Computed values

BaSr4Y4 (I4/mmm) by PBEsol+U+SOC -> electronic density of states near the Fermi level (within about 0.2 eV) 1.817 states/eV per atom
Heusler NbCo2Al (Fm-3m), under an applied pressure of 4 GPa by DFT (LDA) -> electronic density of states near the Fermi level (within about 0.2 eV) 0.735 states/eV per atom, average Fermi velocity 2.298 10⁵ m/s, spin polarization ratio near the Fermi energy 2.90 %, largest atomic spin magnetic moment 0.799 μB [experimental value: NbCo2Al (Fm-3m) at ambient pressure: ordered moment = 0.67 μB (for Co)]
NbSiSe (P4/nmm) by LDA (VWN) -> electronic density of states near the Fermi level (within about 0.2 eV) 0.444 states/eV per atom
PtPd2Se6 (C2/m) by optB88-vdW -> electronic density of states near the Fermi level (within about 0.2 eV) 0.340 states/eV per atom
ScInGe (Cmcm) by DFT-PBEsol -> electronic density of states near the Fermi level (within about 0.2 eV) 0.413 states/eV per atom, Voigt–Reuss–Hill shear modulus 32.13 GPa, Young's modulus (Voigt–Reuss–Hill average) 84.68 GPa, isotropic Poisson ratio (VRH) 0.318, longitudinal wave velocity of the polycrystalline aggregate 4.346 km s⁻¹, isotropic aggregate V_S 2.246 km s⁻¹
Ce2Pt4ZnSn3 (P-4m2), under biaxial strain of -2.25% in the (110) plane, other dimensions fixed by SOGGA11 -> electronic density of states near the Fermi level (within about 0.2 eV) 1.851 states/eV per atom, spin polarization ratio near the Fermi energy 53.21 %, largest atomic spin magnetic moment 0.537 μB
silicon carbide (P-4m2), -1% equibiaxial strain in (001) by GFN1-xTB (tight binding) -> electronic density of states near the Fermi level (within about 0.2 eV) 0.336 states/eV per atom, E_strain 1.003 meV/atom, direction-averaged in-plane stress σ_ip (positive for tension) -1.732 GPa
Rh3Pt4 (Immm), under an applied pressure of 2 GPa by DFT-PBEsol -> electronic density of states near the Fermi level (within about 0.2 eV) 1.729 states/eV per atom